When AsBBaS4 (#12) is calculated with r2SCAN, the theoretical direct band gap is 2.521 eV.
When Mn2Sn (I4/mmm) is calculated with HISS, the net magnetization is 2.73 μ_B/atom. When Mn2Sn (P63/mmc) is measured, the saturation moment per atom is 0.9 μB.
When AlIn5N6 (#156) is calculated with PBEsol, the lowest optical phonon frequency at Γ (imaginary shown as negative) is 49.11 cm^-1.
When CuIr2Zn5 (#139) is calculated with PBEsol, the bulk resistivity at room temperature is 15.3 μΩ·cm.
We ran PET-OMat-S (machine-learned potential) on AlAuCaLi (#36) and found that its E_f is -0.55 eV atom⁻¹.
When AgAlS2SnTe2 (#5) is calculated with HSE06, the theoretical band gap E_g is 1.85 eV.
We ran PBEsol on rock-salt ZrN (Fm-3m) (+3% uniaxial strain along [111], other dimensions held) and found that its bulk resistivity at room temperature is 13.2 μΩ·cm. When unstrained ZrN (fcc, Fm-3m) is measured, the resistivity is 21 μΩ cm.
We ran PET-OMAD-S (machine-learned potential) on Hf2N3Ti (#71) (remark: without LO-TO splitting) and found that its maximum zone-center phonon frequency (no LO-TO splitting) is 591 cm^-1.
When RhLiCu4 (F-43m) is calculated with optB86b-vdW, the DOS near E_F (about ±0.2 eV) is 0.380 states/eV per atom.
We ran evGW0@r2SCAN on alpha-HgS and found that its theoretical direct band gap is 2.544 eV. As measured, it has a band gap of 2.1 eV (red form).
We ran r2SCAN on Al2As2BSb (#6) and found that its lowest optical phonon frequency at Γ (imaginary shown as negative) is 71.34 cm^-1.
When NaS2Y (#141) is calculated with PBEsol, the theoretical direct band gap is 1.931 eV.
We ran MEAM (force field) on L1₁-ordered CuPt and found that its average volume per atom is 13.8 Å³/atom.
We ran MACE-MPA-0 (machine-learned potential) on AlPtRuZn (#216) and found that its Hill shear modulus is 88.25 GPa, its aggregate Young's modulus Y (VRH) is 231.3 GPa, its c11 is 290.4 GPa, its c12 is 160.2 GPa, its c44 is 108.2 GPa and its Poisson's ratio (Voigt–Reuss–Hill average) is 0.311.
When SiTaZr (#139) (+1.5% shear strain between [001] and [100]) is calculated with HSE06 (remark: without LO-TO splitting), the maximum zone-center phonon frequency (no LO-TO splitting) is 356 cm^-1.
We ran optB88-vdW on S2Sn (#166) and found that its average volume per atom is 23.5 Å³/atom.
When Mo2NbV (#216) is calculated with r2SCAN (remark: doubtful: two programs disagree under PBEsol), the λ is 0.318.
We ran HSE06 on GeSeSnTe (#11) (+1% uniaxial strain along [010]) (remark: doubtful: the step to a band edge, which was taken from another method's bands, may not hold here) and found that its theoretical direct band gap is 0.864 eV.
When MoPt3 (#47) is calculated with LDA, the theoretical band gap E_g is 0.00 eV.
We ran HSE06 on MoRhW6 (#65) and found that its DOS near E_F (about ±0.2 eV) is 0.615 states/eV per atom, its Hill shear modulus is 134.7 GPa, its aggregate Young's modulus Y (VRH) is 353.8 GPa, its Poisson's ratio (Voigt–Reuss–Hill average) is 0.313, its longitudinal sound speed in the polycrystalline material is 5.330 km s⁻¹ and its v_t (polycrystal) is 2.781 km s⁻¹.
We ran LDA on C2HgN2S2 (#12) and found that its average volume per atom is 17.5 Å³/atom. In experiments on C2HgN2S2 (C2/m), the volume is 20.12 Å³/atom (diffraction).
We ran SevenNet-l3i5 (machine-learned potential) on LiO6P2Ru (#146) (remark: doubtful: it relaxed to a cell whose proportions differ from the given one's by over 8%) and found that its E_f is -1.38 eV atom⁻¹.
When CrFeCoSi (F-43m) is calculated with r2SCAN, the mass density is 7.497 g/cm³, the mean nearest-neighbour distance is 2.411 Å, the a-axis length is 5.568 Å and the mean bond length between the Si site and its 8 nearest neighbours is 2.411 Å.
When Lu2O3 (#62) is calculated with PBEsol, the average volume per atom is 11.7 Å³/atom. In the lab, Lu2O3 (I213) shows a volume of 13.94 Å³/atom (diffraction).
When TiNb3Al4 (Pm) is calculated with PBEsol, the longitudinal sound speed in the polycrystalline material is 6.511 km s⁻¹, the v_t (polycrystal) is 3.496 km s⁻¹ and the θ_D from the mean sound velocity is 458.2 K.
When LuN2Nb (#194) is calculated with HISS, the theoretical band gap E_g is 0.70 eV.
When SrLaNb2O6 (I-42m) is calculated with PBEsol (remark: without LO-TO splitting), the maximum zone-center phonon frequency (no LO-TO splitting) is 687 cm^-1.
When PbRh2Sn3 (#42) is calculated with WC (remark: doubtful: it includes the strain energy of another functional's geometry), the E_f is -0.35 eV atom⁻¹.
We ran MACE-MPA-0 (machine-learned potential) on CGe2Si5 (#156) (+2.25% shear strain between [11-20] and [1-100]) and found that its strain energy is 1.110 meV/atom and its stress in shear is 0.844 GPa.
We ran MACE-MPA-0 (machine-learned potential) on BCLa4Pd2Zn2 (#139) and found that its E_f is -0.30 eV atom⁻¹.
When Fr2H6Pd (#225) (at 1 GPa) is calculated with PBEsol, the lowest optical phonon frequency at Γ (imaginary shown as negative) is 48.44 cm^-1, the ε_∞ (isotropic average) is 3.157, the mean long-wavelength refractive index is 1.777 and the birefringence Δn (n_e − n_o) is 0.000.
We ran PET-MAD-S 1.6 (machine-learned potential) on TiPtZn (P4/nmm) and found that its average volume per atom is 15.8 Å³/atom.